DFT results

## Si4Ge3C (space group Cm)
LDA results
remark: doubtful: it includes the strain energy of another functional's geometry
excess enthalpy over a mechanical mixture of C2/m SiGe and C2/m SiC: 152.3 meV per atom

## 2H-MoTe₂ (space group P6₃/mmc, #194), at 2 GPa
rev-vdW-DF2 results
remark: without LO-TO splitting
highest optical phonon frequency at Γ: 288 1/cm
experiment: MoTe2 (P63/mmc) at ambient pressure: highest zone-centre phonon = 290 cm⁻¹ (micro-Raman)

## gold iridium sulfide (AuIrS₂) (space group R3̄m, #166)
MS-B86bl results
ΔEf: -0.2 eV atom⁻¹

## intermetallic Zr₃In (space group Pm3̄n, #223)
r2SCAN results
crystal density: 7.173 g cm⁻³
mean nearest-neighbour distance: 2.906 angstrom
a-axis length: 5.645 angstrom
Zr-site bond length averaged over the 14 nearest neighbours: 3.280 angstrom